First-principles data

We ran r²SCAN on Ag$_2$Co$_2$F$_7$ [I4$_1$/amd] and found that its average spin moment per Co atom including induced moments is 3.57 Bohr magnetons.
We ran r²SCAN on La$_2$Ni$_3$ZnSn$_4$ [P-4m2] and found that its zinc 3d occupation number per atom is 9.9, its mean energy of the filled zinc 3d states measured from the Fermi level is -7.73 eV, its tin 5s occupation number per atom is 1.4, its mean energy of the filled tin 5s states measured from the Fermi level is -7.75 eV, its tin 5p occupation number per atom is 3.0 and its mean energy of the filled tin 5p states measured from the Fermi level is -2.90 eV.
When C11H9N5O [P21] is calculated with r²SCAN+rVV10 shifted to the HSE06 gap, the photon energy at which the direct absorption coefficient reaches 1 μm⁻¹ is 4.29 eV, the computed onset energy in excess of the band gap E$_g$ is 0.33 eV, the photon energy at which the direct absorption coefficient reaches 10 μm⁻¹ is 4.43 eV, the direct optical absorption coefficient α at λ = 589 nm is 0.00 per μm and the ideal solar cell efficiency for a 0.5 μm thick absorber with direct absorption only is 0.0 %.
We ran r²SCAN on ScCo$_2$Ga [P4/mmm] and found that its σ$_{abs}$/V for a small spherical nanoparticle in water at λ = 400–700 nm is 12 μm²/μm³ and its σ$_{abs}$/V for a small spherical nanoparticle in water at λ = 700–1350 nm is 3.5 μm²/μm³.
We ran r²SCAN+rVV10 on NaRb2OBr [P4/mmm, no. 123] and found that its energy above the ground-state hull is 61 meV atom⁻¹, its E$_{coh}$ is 2.93 eV/atom and its mass per unit volume is 3.49 g/cm³.
We ran r²SCAN on Sr$_4$GaON$_3$ [Pbca] and found that its m$_e$*[010] is 0.31 m0, its electron effective mass along the c axis is 0.32 m0 and its electron effective mass along a is 0.32 m0.
As measured, ZnTe (F-43m) has a bulk modulus of 51 GPa. We ran r²SCAN+rVV10 on ZnTe [P4$_2$/mnm] and found that its computed a$_V$ (lowest direct gap) is -4.79 eV and its hydrostatic bulk modulus is 46.9 GPa.
We ran r²SCAN on Hf$_3$TaNi$_{12}$ [P4/mmm] and found that its mean Hf Bader volume is 11.9 Å^3, its mean Ta Bader volume is 12.6 Å^3 and its mean Ni Bader volume is 12.7 Å^3.